cubic zirconium aluminum oxide Zr₃Al₂O in P4₁32 | hybrid DFT (HSE06) | calculated band gap 0.0 eV
orthorhombic zirconium titanium vanadium silicide Zr₃Ti₃V₄Si₆ in Amm2 | rev-vdW-DF2 | density of states within about 0.4 eV of the Fermi energy 0.694 states/eV per atom
triclinic CuAuB₂S₄ in P1 | DFT (LDA) | harmonic mean of the directional hole effective masses 1.147 m₀
monoclinic yttrium sulfide Y₅S₇ in C2/m, neutral Y vacancy defect (site 3 of 3), supercell of 36 atoms | HSE12 | density of states within about 0.4 eV of the Fermi energy 0.000 states/eV per atom
Mn5FeCo6 in Cmmm, (010) surface, 17.9 Å film | r2SCAN+rVV10 | magnetic moment per atom 2.3 μ_B/atom
(100) tetragonal YRhNiB₂C surface in I4̄m2, 7.2 Å thin film | DFT-PBEsol | density of states within about 0.2 eV of the Fermi energy 0.335 states/eV per atom
(101) tetragonal titanium cobalt germanide Ti₄CoGe₃ surface in I4/mcm, 4.4 Å thin film | DFT-PBEsol | surface energy per unit area 1.9 J m-2
(101) tetragonal Ta-Cu compound TaCu₅ surface in P4/mmm, 10.5 Å thin film | hybrid DFT (HSE06) (remark: doubtful: it includes the strain energy of another functional's geometry) | surface energy per unit area 1.8 J m-2
(001) anti-B-sesquioxide-type magnesium nitride surface, 10.6 Å thin film | HISS | calculated band gap 1.0 eV; vs experiment: bulk Mg3N2 (Ia-3): band gap = 2.8 eV
TaNb2Ge6 in C222, (001) surface, 13.5 Å film | r2SCAN+D3(BJ) (remark: doubtful: it includes the strain energy of another functional's geometry) | surface energy per unit area 2.2 J m-2
SrGe2IBr5 in Cm | r2SCAN+rVV10 | formation energy per atom -1.3 eV per atom
(112̄0) rhombohedral barium rhenium fluoride BaReF₆ surface in R3̄m, 11.2 Å thin film | r2SCAN+rVV10 | maximum atom-resolved spin moment 1.755 μB
hexagonal Bi₂Ge₃O₉ in P6₃/m, Se at the Ge position, sublattice concentration 1/6 | DFT (r2SCAN) | substitution energy 4.3 eV
monoclinic magnesium zinc telluride MgZnTe₂ in Pm | DFT (r2SCAN) | volume per atom 31 Å³ per atom
orthorhombic Ti-Pd compound Ti₂Pd in Fmmm | DFT (r2SCAN) | volume per atom 16 Å³ per atom; vs experiment: Ti2Pd (I4/mmm): volume = 16.00 Å³/atom (diffraction)
Co3Pt5 in Cmmm, neutral Co vacancy (next to 2 Co and 10 Pt), 32-atom cell | DFT (r2SCAN) | mean outward displacement of first-shell atoms from the defect site -0.013 angstrom | largest atomic shift in the host crystal 0.030 angstrom
(112̄0) trigonal calcium copper sulfide CaCu₂S₂ surface in P3̄m1, 11.5 Å thin film | DFT-PBEsol | E_vac − E_CBM 2.8 eV
breyite (calcium metasilicate) in P1̄, Sc at the Ca position (site 1 of 3), sublattice concentration 1/6 | DFT (LDA) (remark: doubtful: the moment doesn't fit the electron count, so bands are partly filled on this k-mesh) | cell spin magnetic moment 0.759 μB | maximum atom-resolved spin moment 0.578 μB
(110) tetragonal magnesium mercury selenide MgHgSe₂ surface in I4̄2d, 8.5 Å thin film | HSE12 | valence band maximum below the vacuum level 6.6 eV
(001) orthorhombic Nb-Ru-Pt compound Nb₅Ru₆Pt surface in Immm, 19.0 Å thin film | DFT-PBEsol | surface energy per unit area 2.7 J m-2
hexagonal hafnium germanide Hf₅Ge₄ in P6₃/mcm, neutral Hf vacancy defect (8-fold site), in the germanium-rich limit, using a cell of 36 atoms | DFT-PBEsol | defect formation energy 1.2 eV
orthorhombic zirconium vanadium nitride ZrV₂N₄ in Cmcm | hybrid DFT (HSE06) | calculated band gap 0.0 eV
trigonal sodium barium tantalum oxide NaBa₂Ta₃O₉ in P3̄m1, neutral Ta vacancy defect (site 1 of 2), supercell of 30 atoms | DFT-PBEsol | density of states within about 0.4 eV of the Fermi energy 0.420 states/eV per atom
rhombohedral Pt-Pd-Ga compound PtPd₃Ga₄ in R3 | hybrid DFT (HSE06) | density of states within about 0.4 eV of the Fermi energy 0.214 states/eV per atom